DFT results

crystal; symmetry; system; experimental value; theory; remark; result
Ti2WHfO8; -; (100) slab, t_film ≈ 10 Å, surface ∥ parent {100}_tet, Se replacing the outermost O; -; HSE06; -; "density of states within about 0.2 eV of the Fermi level 0.051 states/eV per atom; spin polarisation near the Fermi level 46.10 %; largest spin moment on one atom 0.748 μB"
InPdPtLa; P-6m2; gold at the platinum position (Au_Pt), substituted fraction x = 1/8; -; BLYP; -; density of states within about 0.4 eV of the Fermi level 0.515 states/eV per atom
Sc2GeTe; R-3m; arsenic at the tellurium position (As_Te), substituted fraction x = 1/7; -; r²SCAN; -; density of states within about 0.4 eV of the Fermi level 0.247 states/eV per atom
InKCs2Br4; P2/m; neutral potassium interstitial (K_i), 32-atom cell, μi = μi(pure element); -; MS-PBEl; doubtful: it includes the strain energy of another functional's geometry; formation energy 1.2 eV
AlGa6Sb7; P1; cadmium at the gallium position (Cd_Ga) (site 5 of 6), substituted fraction x = 1/12; -; r²SCAN; doubtful: it includes the strain energy of another functional's geometry; substitution energy 0.6 eV
Pt5MgP; P4/mmm; sulfur at the phosphorus position (S_P), substituted fraction x = 1/4; -; r²SCAN; -; density of states within about 0.4 eV of the Fermi level 0.354 states/eV per atom
zirconium monotelluride (ZrTe); P-6m2; -; -; optB88-vdW; -; density of states within about 0.4 eV of the Fermi level 0.298 states/eV per atom
(100)-oriented IrFe3 surface; Pmmn; 8.0 Å slab; -; HISS; doubtful: it includes the strain energy of another functional's geometry; surface energy 1.1 J/m²
SnCdCu2Te4; I-42m; silver at the copper position (Ag_Cu), substituted fraction x = 1/8; -; HSE06; -; computed gap between filled and empty levels 0.655 eV
Bi3Sr7O2; I4/mmm; neutral oxygen vacancy (V_O), 24-atom cell, μi = μi(pure element); -; r2SCAN+D4; -; formation energy 6.8 eV
wurtzite aluminum arsenide; P6_3mc; -; AlAs (F-43m): volume 22.67 Å³/atom (diffraction); LDA; -; volume 22 Å³ per atom
NbLa3O7; Cmcm; neutral niobium vacancy (V_Nb), 44-atom host supercell; undoped NbLa3O7 (phase not stated): band gap 3.9 eV (powder); r2SCAN0; doubtful; computed widest gap near the Fermi level 2.017 eV
Al3PdIrNiZr3; P-6; -; -; PET-OMat-S (machine-learned potential); -; formation energy -0.8 eV per atom
HfZrCuSi4; Cmcm; (001) surface, 5.5 Å film; -; r²SCAN; -; surface energy 1.9 J/m²
Ni3Ag6In2; C2/m; -; -; HSE06; -; computed band gap 0.0 eV
(101)-oriented Cr2LaP2 surface; I4/mmm; 3.6 Å slab; -; PBEsol; -; magnetic moment 0.1 μB per atom